DFT results

r2SCAN gives a La(In)× center in CaLaRh4In2 in P-6m2 (relative to the pure elements, supercell of 32 atoms) a formation energy E_f of -0.7 eV.
As measured, PbO2 (P42/mnm) has a volume of 13.87 Å³/atom (diffraction). PBEsol predicts that pyrite-type PbO2 has a volume per atom of 13 Å^3/atom.
HISS gives a (10-10)-oriented PtNi3 surface in R-3m (d_slab = 5.3 Å) (remark: doubtful: it includes the strain energy of another functional's geometry) a γ_surf of 1.6 J m-2.
HSE03 gives a V(Li)× center (site 4 of 6) in Li14MnCuO9 in P3 (supercell size: 25 atoms) a cell spin magnetic moment of 3 μB and a largest single-site spin moment (m_max) of 2.479 μB.
PBEsol gives a P(Se) center (site 1 of 3) in WMo3Se6Te2 in Cm (on 1 of 12 sublattice sites) (remark: doubtful: it includes the strain energy of another functional's geometry) an energy of substitution of 1.1 eV.
LDA gives a (1 1 0)-oriented U2PtC2 surface in I4/mmm (d_slab = 7.4 Å) a γ_surf of 1.8 J m-2.
PET-OMat-S (machine-learned potential) predicts that a (0 0 1)-oriented ScZnIn2 surface in Cmcm (d_slab = 12.4 Å) has a γ_surf of 0.6 J m-2.
r2SCAN predicts that a (1 1 0)-oriented RuNi4 surface in I4/m (d_slab = 4.0 Å) has a mean nearest-neighbor separation of 2.402 Å, a vertical distance between the film's topmost and bottommost nuclei of 2.997 Å and a shortest nearest-neighbor distance of 2.398 Å.
HSE06 gives a (0 1 0)-oriented InGaB2As4 surface in P1 (d_slab = 5.5 Å) a VBM depth below vacuum of 5.5 eV.
SevenNet-0 (machine-learned potential) gives Mn5FeGeGa in Amm2 a volume per atom of 12 Å^3/atom.
LDA predicts that a Hf(Nb) center in NbCu2 in P6/mmm (on 1 of 12 sublattice sites) (remark: doubtful) has an electronic DOS in a window of about ±0.4 eV centered on the Fermi energy of 0.319 states/eV per atom.
r2SCAN gives Ga2AlInAs3Sb in Cm a Ga2Al2As3Sb–Ga2In2As3Sb mixing energy (Cmm2 endmembers as reference) of 4.886 meV per atom.
AM05 gives Cs2InBiI6 in R3 a calculated energy gap of 0.5 eV.
HISS predicts that a neutral Si-on-Al antisite in LaAl2Si2 in I4/mmm (45-atom cell) has an electronic DOS in a window of about ±0.4 eV centered on the Fermi energy of 0.416 states/eV per atom.
HSE06 gives a Ti(Sb) center in famatinite (Cu3SbS4) (on 1 of 4 sublattice sites) an electronic DOS in a window of about ±0.4 eV centered on the Fermi energy of 0.336 states/eV per atom.
PET-OMat-S (machine-learned potential) gives a (0 0 1)-oriented Ca3In3Sn2 surface in Cmcm (d_slab = 16.3 Å) a γ_surf of 0.5 J m-2.